Calculated properties

Calculations on Cr1 Mo2 N6 Zr3 (#156) with PW91 (remark: not the ground state) yield a density of states N(E) averaged over approximately E_F ± 0.4 eV of 0.432 states/eV per atom, a spin polarisation in the vicinity of the Fermi level of 9.37 % and a highest spin magnetic moment among all atomic sites of 2.191 μB.
With HSE06@PBE, we obtain for Al2 Ca1 O6 Zr1 (#123) a calculated smallest direct gap of 4.432 eV.
Calculations on Ba2 O6 Ta1 Y1 (#225) ([110] axis strained uniaxially by -1%) with PBE yield a minimum optical phonon frequency ω_min at the Γ point (imaginary modes negative) of -92.16 cm-1, an average high-frequency dielectric constant of 4.609 and a directionally averaged long-wavelength refractive index of 2.147.
With PBEsol, we obtain for Cu1 Zr1 (#8) a minimum distance from Zr to its nearest neighbors of 2.674 Å and a d_max from Zr to its first coordination shell of 3.271 Å.
With r2SCAN, we obtain for Ge1 Te1 (#216) a volume per atom of 37.7 Å^3/atom. In the lab, Ge1 Te1 (Fm-3m) shows a volume of 27.16 Å³/atom (diffraction).
Calculations on N4 Sn3 (#220) with r2SCAN (remark: doubtful: it includes the strain energy of another functional's geometry) yield a ΔE relative to P31c of 15.20 meV/atom.
Calculations on C2 Ta1 V1 (#166) with PBEsol yield a density of states N(E) averaged over approximately E_F ± 0.2 eV of 0.419 states/eV per atom and a Fermi velocity averaged over the Fermi surface of 4.812 10⁵ m/s.
With PBE, we obtain for Se1 Te2 Y2 (#187) (lattice parameters set to Y2STe2 values) (remark: without LO-TO splitting) a highest Γ-point phonon frequency of 285 cm-1.
Calculations on N2 Nb1 Ta1 (#40) with PBE yield a volume per atom of 10.9 Å^3/atom.
Calculations on Ag4 Na1 Sb2 (#166) with r2SCAN+rVV10 yield a density of states N(E) averaged over approximately E_F ± 0.2 eV of 0.277 states/eV per atom.
With non-SCC DFTB (tight binding), we obtain for w-BN ([0001] axis strained uniaxially by +1%) an elastic strain energy of 1.319 meV/atom and an applied uniaxial stress (σ > 0 for tension) of 6.506 GPa.
With PBE+D3(BJ), we obtain for S1 Se3 Sn1 Zr1 (#156) (lattice parameters set to SnGeSSe3 values) a calculated E_gap of 0.16 eV.